Calculated properties

Compound	Space group	Case	Theory	Remark	Result	expt.
GeSeTe	-	sheet, +1% equibiaxial in-plane strain	r²SCAN	doubtful	work function 5.5 eV	-
SiCN₂	No. 31	-	LDA	-	computed energy gap 1.6 eV	-
V3Cr4	R-3	+0.5% uniaxial strain along [0001]	PBEsol	-	electronic density of states near the Fermi level (within about 0.4 eV) 0.858 states/eV per atom; strain-induced change in total energy 0.140 meV atom⁻¹; tension-positive uniaxial stress 0.772 GPa	-
Mn₂Zr₂CSi₂	No. 139	-	r²SCAN	doubtful	frequency of the lowest Γ-point optical mode (negative values denote imaginary frequencies) 132.5 cm⁻¹	-
Cs₂Eu₂PAs	No. 99	in the Cs₂Ca₂PAs lattice	HSE06	-	total magnetic moment per atom 2.3 μB/atom	-
Ti3NbSi2	Cmcm	-	r²SCAN	-	volume 16 Å³/atom	-
Ir2Co7Ni	P3m1	-	PBEsol	-	lattice parameter a 2.565 Å; c-axis lattice parameter 20.01 Å; crystal density 12.46 g/cm3; average distance from each atom to its closest neighbor 2.448 Å; minimum first-shell coordination distance d_min of Ir 2.565 Å; longest Ir–X distance (X = first-shell neighbor) 2.590 Å	-
tarbuttite (HZn₂PO₅)	-	-	mBJ	-	me* 0.51 mₑ	-
MnO	Cm	at 6 GPa	r²SCAN	-	volume 12 Å³/atom	MnO (Fm-3m) at ambient pressure: volume = 10.99 Å³/atom (diffraction)
B19 TiAu	-	+0.75% uniaxial deformation along [010]	r²SCAN	-	total magnetic moment per atom 0.6 μB/atom	-
Cu₃Ag	No. 221	in the Pt₃Ag lattice	N12-SX	-	electronic density of states near the Fermi level (within about 0.2 eV) 0.305 states/eV per atom; mean Fermi speed 10.86 10⁵ m/s	-
VIr	No. 123	in the VCu lattice	r²SCAN	-	B0 463 GPa	-
rhombohedral dibismuth triselenide	-	+3% uniaxial deformation along [11̄00]	rev-vdW-DF2	-	volume 29 Å³/atom	unstrained Bi2Se3 (R-3m): volume = 28.38 Å³/atom (diffraction)
YInAl₂O₆	No. 8	-	r²SCAN	-	hole effective mass (harmonic mean over directions) 1.744 mₑ	-
CuGaTi2O6	R3	-3.6% biaxial strain in the (10-10) plane, other dimensions held	PBEsol	doubtful	me* 2.09 mₑ	-
Pb4Zn2N2AsP	Pm	-	HSE06	-	volume 23 Å³/atom	-
HfMn₂P₂	No. 139	-	HSE06	-	B0 233 GPa	-
LuAuO₂	No. 166	-	PBEsol	-	me* 0.60 mₑ	-
PdNi₂In	No. 123	-	PBEsol	-	B0 173 GPa	-
MgLa₂SiO₆	No. 148	-1.2% biaxial strain parallel to (0001)	PBEsol	-	hole effective mass (harmonic mean over directions) 1.730 mₑ; strain-induced change in total energy 3.932 meV atom⁻¹; mean biaxial stress (tension positive) -4.547 GPa	-
HfZrPdS6	P1	+2% biaxial strain in the (010) plane	HSE06+D3	-	computed direct band gap 1.662 eV; strain-induced change in total energy 8.432 meV atom⁻¹; mean biaxial stress (tension positive) 3.129 GPa	-
MgGeAl₂In₂O₈	No. 8	-	r²SCAN	-	enthalpy of formation -2.3 eV per atom	-
Li₄Sr₄As₃P	No. 6	at 1 GPa	PBEsol+D3(BJ)	-	hole effective mass (harmonic mean over directions) 0.296 mₑ	-
Cu₃In₄	No. 12	-	SevenNet-0 (machine-learned potential)	-	enthalpy of formation 0.0 eV per atom	-
caesium hexafluoromanganate(IV) (Cs₂MnF₆)	No. 164	-	r²SCAN	-	largest atomic spin magnetic moment 2.782 Bohr magnetons; median of the energy distribution of optical transitions 12.23 eV	-
Ti₅Ga₂N₃	No. 166	at 6 GPa	r²SCAN	-	volume 12 Å³/atom	-
Al₂GeS	No. 122	at 2 GPa	mBJ	-	hole effective mass (harmonic mean over directions) 0.630 mₑ; median of the energy distribution of optical transitions 4.485 eV	-
rutile TiO2	P42/mnm	-	MACE-MPA-0 (machine-learned potential)	-	largest normal-mode wavenumber at the simulation cell's Brillouin-zone center 774.4 cm⁻¹	-
NbSeSH	No. 160	-	AM05	-	me* 0.67 mₑ	-
ferroelectric orthorhombic hafnium(IV) oxide	-	ε = -2.25% along [001], all other strain components zero	B1WC	-	computed direct band gap 6.116 eV	unstrained HfO2 (monoclinic, P21/c): smallest direct gap = 5.61 eV (powder, 300 K, diffuse reflectance)
HfNb₃O₈	No. 166	-	r²SCAN	-	crystal density 7.816 g/cm3; average distance from each atom to its closest neighbor 2.131 Å; lattice parameter a 3.585 Å; c-axis lattice parameter 33.51 Å; Nb-site bond length averaged over the 8 nearest neighbours 2.155 Å	-
Pt₃ZrTeSe₇	No. 156	at 1 GPa	GFN1-xTB (tight binding)	doubtful: it relaxed to a cell whose proportions differ from the given one's by over 8%	volume 20 Å³/atom	-